Computed values

orthorhombic CaO$_3$Zr in Pnma / evGW0@r²SCAN / calculated direct gap E$_g$,dir 6.119 eV
cubic Cl$_6$Fr$_2$Te in Fm$\bar{3}$m / PBEsol / K$_0$ 11 GPa
orthorhombic Au$_5$Nb in Cmmm, -1% isotropic strain within the (001) plane / MS0 / calculated band gap E$_g$ 0.00 eV
cubic AgAs$_4$BC$_4$ in P$\bar{4}$3m / r²SCAN+D4 / enthalpy of formation 1.27 eV per atom
orthorhombic CoFeZr in Imma / GAM / total magnetic moment per atom 1.01 μB/atom
monoclinic Se$_2$Ta in P2$_1$/c / r²SCAN / volume per atom 23.0 Å^3/atom; vs experimental value: Se2Ta (P63/mmc): volume = 21.67 Å³/atom (diffraction)
orthorhombic Co$_2$Ge$_3$V$_3$W in Amm2 / HISS / volume per atom 13.0 Å^3/atom
monoclinic AuSb$_3$Sn$_2$ in Cm, ordered variant in Cm / PBEsol / enthalpy of formation 0.04 eV per atom
monoclinic C$_{18}$H$_8$N$_4$O$_2$ in C2/m, under 6 GPa pressure / rVV10 / volume per atom 8.1 Å^3/atom; vs experimental value: C18H8N4O2 (C2/m) at ambient pressure: volume = 10.04 Å³/atom (296 K, diffraction)
CdIn2O4 in R3m / SevenNet-0 (machine-learned potential) / volume per atom 14.5 Å^3/atom; vs experimental value: CdIn2O4 (Fd-3m): volume = 13.75 Å³/atom (diffraction)
tetragonal O$_5$PV in P4/nmm, P4/n starting geometry / LDA+U / volume per atom 10.7 Å^3/atom; vs experimental value: O5PV (Pnma): volume = 11.87 Å³/atom (diffraction)
cubic LiMgPbPt in F$\bar{4}$3m / PBEsol / density of states within about 0.2 eV of the Fermi energy 0.265 states/eV per atom / mean magnitude of the group velocity on the Fermi surface 9.633 10⁵ m/s / G$_{Hill}$ 30.86 GPa / Young's modulus E in the Hill approximation 82.20 GPa / elastic constant C$_{11}$ 99.62 GPa / elastic constant C$_{12}$ 72.28 GPa